Calculated properties

magnesium carbodiimide (MgCN2) [R-3m], at 4 GPa / DFT-LDA / electron effective mass m* 0.89 m0
Co4 Cu1 Nb1 [F-43m] / r²SCAN+rVV10 / ΔEf 0.0 eV per atom
LiMgPdSn-type CrFeCoGe / GGA-PBEsol / wavenumber of the lowest-lying optical phonon at the Brillouin zone centre (negative if imaginary) 231.5 1/cm
Mg2PSb3 [Cmc21] / GGA-PBEsol (remark: doubtful: the gap is so narrow that the bands may be crossed or inverted) / theoretical VBM–CBM gap 0.1 eV
Bi1 In2 [P63/mmc] / MACE-MPA-0 (machine-learned potential) / mean atomic volume 30 Å³ per atom
Ba1 Ca1 Mg1 [I4mm], (110) biaxial strain, ε = +1% / DFT-LDA / electronic density of states near the Fermi level (within about 0.2 eV) 1.074 states/eV per atom / average electron speed at the Fermi level 3.219 10⁵ m/s / strain energy per atom 1.064 meV atom⁻¹ / mean in-plane stress σ∥ (positive = tensile) 0.433 GPa
Hg1 Mg1 Se2 [I-42d], uniaxial [001] strain of +1% / r2SCAN meta-GGA / theoretical VBM–CBM gap 1.2 eV
Co2 P2 Zr1 [P-3m1], at 4.5 GPa / HSE06 hybrid DFT / electronic density of states near the Fermi level (within about 0.2 eV) 0.451 states/eV per atom
Sc2Zn3Ge [R-3m] / MACE-MPA-0 (machine-learned potential) / wavenumber of the lowest-lying optical phonon at the Brillouin zone centre (negative if imaginary) 83.68 1/cm
Hg2 In3 Na3 Te8 [P-4] / PBE0 / theoretical lowest direct band-gap energy E_dir 1.845 eV
Mg3 Se3 Te1 Zn1 [Pm] / GGA-PBEsol / polycrystalline transverse sound velocity 1.995 km s⁻¹ / Debye temperature ΘD from the average sound velocity 223.4 K
I4 Na3 Tl1 [Cmmm] / DFT-LDA / mean atomic volume 33 Å³ per atom
reidite (zirconium(IV) silicate) [I41/a] / rigid-ion Morse (force field) / mean atomic volume 10 Å³ per atom [experiment: volume 9.81 Å³/atom (diffraction)]
Ir3InAl2 [P4/mmm] / GGA-PBEsol / bulk modulus 224 GPa
As1 Na3 Sb2 Sr3 [P-62m], constrained to the Na3Ba3AsSb2 lattice / rVV10 (remark: without LO-TO splitting) / highest Γ-point phonon frequency 170 1/cm
B4 Ga1 P4 Sb1 [I-4] / PET-OMAD-S (machine-learned potential) / elastic stiffness constant C44 112.7 GPa / Poisson's ratio (Hill) 0.206 / empirical-model Hv 14.43 GPa / polycrystalline longitudinal sound velocity 7.805 km s⁻¹ / polycrystalline transverse sound velocity 4.749 km s⁻¹ / Debye temperature ΘD from the average sound velocity 647.2 K
Cu1 Ga1 Hg2 Te4 [Cm] / r2SCAN meta-GGA / wavenumber of the lowest-lying optical phonon at the Brillouin zone centre (negative if imaginary) 19.07 1/cm
Br5 Cs2 I1 Th1 [I4mm], uniaxial [100] strain of -1.6% / PET-MAD-S 1.6 (machine-learned potential) (remark: without LO-TO splitting) / highest Γ-point phonon frequency 182 1/cm
TiTa3Si2 [Fmm2] / HSE06 hybrid DFT / mean atomic volume 16 Å³ per atom
Au4 Cu1 Si1 [P4/mmm] / GGA-PBEsol / bulk modulus 135 GPa
Al1 Ba1 N3 Si1 [P21] / evGW0@r²SCAN / theoretical lowest direct band-gap energy E_dir 4.461 eV
Zn2IBr3 [P-4m2] / GGA-PBEsol / wavenumber of the lowest-lying optical phonon at the Brillouin zone centre (negative if imaginary) -155.3 1/cm
Mo1 Nb3 [Fm-3m] / r2SCAN meta-GGA / electronic density of states near the Fermi level (within about 0.2 eV) 1.071 states/eV per atom / average electron speed at the Fermi level 5.895 10⁵ m/s / free-carrier plasma energy averaged over all directions 8.623 eV / product of resistivity and electron mean free path, averaged over directions 4.928 10⁻¹⁶ Ω m²
As1 Ga2 In2 Sb3 [Pmm2], (100) biaxial strain, ε = -1% / r²SCANh / theoretical VBM–CBM gap 0.4 eV